compound	space group	theory	atomic volume [Å^3/atom]	lab value
HfGeO4	I41/a	PBEsol	10.2	volume 10.34 Å³/atom (diffraction)
tetragonal BaAu$_{2}$Ga$_{2}$	No. 129	MACE-MPA-0 (machine-learned potential)	23.7	-